DFT results

Zn7S6Se [Imm2] by Stillinger-Weber (force field) => mean atomic volume 20.3 Å³ per atom
ordered Hf0.25Ti0.75O2 [#12] by PBE => mean atomic volume 11.2 Å³ per atom
PbHgSe2 [P-6m2] by r²SCAN+rVV10 => mean atomic volume 35.4 Å³ per atom
VMnCuO4 [#63] by PBE+U => mean atomic volume 12.1 Å³ per atom [experiment: volume = 11.67 Å³/atom (293 K, diffraction)]
Hf2SrBaO6 [#123] by LDA => mean atomic volume 13.7 Å³ per atom
Zr2CIn MAX phase by revPBE => mean atomic volume 18.8 Å³ per atom
ordered Si0.5Ge0.5 [#51], -1% biaxial strain in the (100) plane by PET-OMAD-S (machine-learned potential) => mean atomic volume 20.9 Å³ per atom
matlockite PbFCl by PET-OMAD-S (machine-learned potential) => mean atomic volume 19.9 Å³ per atom [experiment: volume = 20.32 Å³/atom (diffraction)]